{"compound": "Pd", "measured": "bulk modulus 180.8 GPa (fcc)", "method": "DFT-r2SCAN", "incompressibility [GPa]": 186}
{"compound": "24R-CSi", "system": "P = 4 GPa", "measured": "CSi (24-layer polytype, R3m) at ambient pressure: volume 10.37 Å³/atom (diffraction)", "method": "GFN1-xTB (tight binding)", "volume [Å³ per atom]": 11.1}